Compound  Space group  Case  Functional  Remark  Result  measured
CSi$_{4}$  Cm, no. 8  -  PBE  -  crystal density 2.628 g/cc; avg. NN distance r$_{NN}$ 2.046 Å; lattice parameter along the a axis 11.89 Å; lattice constant b 3.499 Å; lattice constant c 8.695 Å; angle between the a and c axes of the conventional cell 119.7 deg  -
AuZn  R-3m  -  LDA  -  crystal density 14.32 g/cc; avg. NN distance r$_{NN}$ 2.700 Å; lattice parameter along the a axis 2.871 Å; lattice constant c 12.79 Å; mean distance d$_{avg}$ of the 12 nearest atoms from the Au site 2.785 Å  -
SnOS  P2$_{1}$3, no. 198  +3% uniaxial strain along [110]  PBE  -  crystal density 5.616 g/cc; avg. NN distance r$_{NN}$ 2.295 Å; shortest center-to-vertex distance in the S coordination polyhedron 2.611 Å; longest S bond length in the first coordination shell 3.363 Å; average transverse strain -1.106 %  unstrained SnOS (phase not stated): density = 5.31 g/cm³ (experimental, not X-ray)
NbC  P$\bar{6}$m2, no. 187  -  PBE  -  crystal density 7.495 g/cc; avg. NN distance r$_{NN}$ 2.275 Å; lattice parameter along the a axis 3.056 Å; lattice constant c 2.873 Å; mean distance d$_{avg}$ of the 6 nearest atoms from the C site 2.275 Å  NbC (cubic, Fm-3m): density = 7.82 g/cm³ (298 K)
HfO2  Pca21  -  PBEsol  -  crystal density 10.58 g/cc; avg. NN distance r$_{NN}$ 2.061 Å; lattice parameter along the a axis 5.224 Å; lattice constant b 5.018 Å; lattice constant c 5.041 Å; shortest interatomic distance involving Hf 2.033 Å  HfO2 (tetragonal, P42/nmc): density = 10010 kg/m³, or 10.01 g/cm³
double perovskite Ba$_{2}$CaIrO$_{6}$  -  -  PBEsol  -  crystal density 6.944 g/cc; avg. NN distance r$_{NN}$ 2.159 Å; lattice parameter along the a axis 8.324 Å; mean distance d$_{avg}$ of the 6 nearest atoms from the Ca site 2.240 Å  a = 8.364 Å (298 K, diffraction)
monoclinic CaC$_{2}$-III  -  -  r2SCAN  -  crystal density 2.185 g/cc; avg. NN distance r$_{NN}$ 1.691 Å; lattice parameter along the a axis 7.183 Å; lattice constant b 3.831 Å; lattice constant c 7.407 Å; angle between the a and c axes of the conventional cell 107.1 deg  density = 2.17 g/cm³ (III, X-ray density), a = 7.226, b = 3.853, c = 7.376 Å (X-ray powder diffraction refinement, on the paper's own axes)
HfWO$_{5}$  Pmc2$_{1}$, no. 26  -  PBEsol  -  crystal density 6.131 g/cc; avg. NN distance r$_{NN}$ 1.843 Å; lattice parameter along the a axis 3.525 Å; lattice constant b 11.31 Å; lattice constant c 6.008 Å; mean distance d$_{avg}$ of the 4 nearest atoms from the Hf site 1.959 Å  -
PbSiC$_{2}$  P3m1, no. 156  -  PBE  -  crystal density 7.472 g/cc; avg. NN distance r$_{NN}$ 2.015 Å; lattice parameter along the a axis 3.420 Å; lattice constant c 11.38 Å; mean distance d$_{avg}$ of the 4 nearest atoms from the Pb site 2.217 Å  -
Pb$_{2}$SnS$_{3}$  Immm, no. 71  -  PBEsol  -  crystal density 6.970 g/cc; avg. NN distance r$_{NN}$ 2.900 Å; lattice parameter along the a axis 4.131 Å; lattice constant b 5.849 Å; lattice constant c 12.41 Å; mean distance d$_{avg}$ of the 6 nearest atoms from the S site 2.924 Å  -
SnSi11  Pmm2  -  PBE  -  crystal density 2.744 g/cc; avg. NN distance r$_{NN}$ 2.387 Å; lattice parameter along the a axis 3.933 Å; lattice constant b 11.83 Å; lattice constant c 5.563 Å; mean distance d$_{avg}$ of the 4 nearest atoms from the Sn site 2.566 Å  -
ZrPt$_{3}$S$_{6}$Se$_{2}$  P3m1, no. 156  -  PBE+D3(BJ)  -  crystal density 7.402 g/cc; avg. NN distance r$_{NN}$ 2.460 Å; lattice parameter along the a axis 3.630 Å; lattice constant c 20.18 Å; mean distance d$_{avg}$ of the 6 nearest atoms from the Zr site 2.560 Å  -
GaAlN$_{2}$  R3m, no. 160  R3m order with 25% unlike pairs  PBE  -  crystal density 4.612 g/cc; avg. NN distance r$_{NN}$ 1.925 Å  -
β-Sn$_{3}$N$_{4}$  -  -  PBE  -  crystal density 5.703 g/cc; avg. NN distance r$_{NN}$ 2.051 Å; lattice parameter along the a axis 8.937 Å; lattice constant c 3.470 Å; mean distance d$_{avg}$ of the 4 nearest atoms from the Sn site 2.059 Å  Sn3N4 (γ, spinel, Fd-3m): density = 7.42 g/cm³
In$_{5}$AsSb$_{4}$  R3m, no. 160  -  PBEsol  -  crystal density 5.660 g/cc; avg. NN distance r$_{NN}$ 2.764 Å; lattice parameter along the a axis 4.552 Å; lattice constant c 55.72 Å; mean distance d$_{avg}$ of the 4 nearest atoms from the In site 2.788 Å  -
ZnMnTe$_{2}$  R3m, no. 160  -  PBE  not the ground state  crystal density 5.060 g/cc; avg. NN distance r$_{NN}$ 2.700 Å; lattice parameter along the a axis 4.434 Å; lattice constant c 21.72 Å; mean distance d$_{avg}$ of the 4 nearest atoms from the Zn site 2.699 Å  -
Y$_{5}$Pt$_{2}$Bi  I4/mcm, no. 140  -  PBEsol  -  crystal density 8.550 g/cc; avg. NN distance r$_{NN}$ 2.975 Å; lattice parameter along the a axis 7.736 Å; lattice constant c 13.55 Å; mean distance d$_{avg}$ of the 9 nearest atoms from the Pt site 2.954 Å  -
S  P3$_{2}$21, no. 154  -  PBEsol  -  crystal density 2.160 g/cc; avg. NN distance r$_{NN}$ 2.073 Å; lattice constant c 4.400 Å; mean distance d$_{avg}$ of the 2 nearest atoms from the S site 2.073 Å  S (octahedral (orthorhombic), Fddd): density = 2.07 g/cm³ (273 K)
Co  Fm$\bar{3}$m, no. 225  -  r2SCAN  -  crystal density 9.055 g/cc; avg. NN distance r$_{NN}$ 2.482 Å; lattice parameter along the a axis 3.510 Å; mean distance d$_{avg}$ of the 12 nearest atoms from the Co site 2.482 Å  density = 8.8 g/cm³ (fcc, 298 K), a = 3.561 Å (cubic)
AuBe  Pm$\bar{3}$m, no. 221  -  PBEsol  -  crystal density 13.46 g/cc; avg. NN distance r$_{NN}$ 2.546 Å; lattice parameter along the a axis 2.940 Å; shortest interatomic distance involving Au 2.546 Å  -
Cd$_{3}$Be$_{3}$S$_{4}$Se$_{2}$  P3m1, no. 156  -  PBE  -  crystal density 4.290 g/cc; avg. NN distance r$_{NN}$ 2.281 Å; lattice parameter along the a axis 3.851 Å; lattice constant c 19.60 Å; mean distance d$_{avg}$ of the 4 nearest atoms from the Be site 2.267 Å  -
SiSe$_{2}$  P$\bar{3}$m1, no. 164  -  rev-vdW-DF2  -  crystal density 4.758 g/cc; avg. NN distance r$_{NN}$ 2.485 Å; lattice parameter along the a axis 3.503 Å; lattice constant c 6.110 Å; shortest interatomic distance involving Si 2.485 Å  SiSe2 (Ibam): density = 3.65 g/cm³
Zn$_{3}$Ge$_{3}$As$_{4}$F$_{4}$  Imm2, no. 44  -  PBE  -  crystal density 4.424 g/cc; avg. NN distance r$_{NN}$ 2.169 Å; lattice parameter along the a axis 7.898 Å; lattice constant b 7.975 Å; lattice constant c 9.412 Å; mean distance d$_{avg}$ of the 4 nearest atoms from the As site 2.551 Å  -
CuBiNH  R3m, no. 160  -  rev-vdW-DF2  -  crystal density 8.630 g/cc; avg. NN distance r$_{NN}$ 2.108 Å; lattice parameter along the a axis 3.240 Å; lattice constant c 18.26 Å; mean distance d$_{avg}$ of the 3 nearest atoms from the Cu site 1.925 Å  -